Calculated properties

We ran mBJ on lithium hydride (Fm-3m, No. 225) (geometry optimized with r2SCAN) and found that its calculated Eg (direct) is 5.07 eV. Experimentally, HfV2 (Fd-3m) has a volume of 16.87 Å³/atom (diffraction). When C15 HfV2 (Fd-3m) is calculated with PET-OMat (a learned potential that was trained on PBE), at its own relaxed structure and not DFT's (remark: in space group I4_1/amd), the cell volume per atom is 16.3 Å^3/atom. Experimentally, Na2Te (Fm-3m) has a volume of 32.60 Å³/atom (diffraction). We ran r²SCAN+D4 on Na2Te (Fm-3m) and found that its cell volume per atom is 31.9 Å^3/atom. When ytterbium hexaboride (Pm-3m, No. 221) is calculated with optB86b-vdW, the formation energy per atom is -0.41 eV per atom.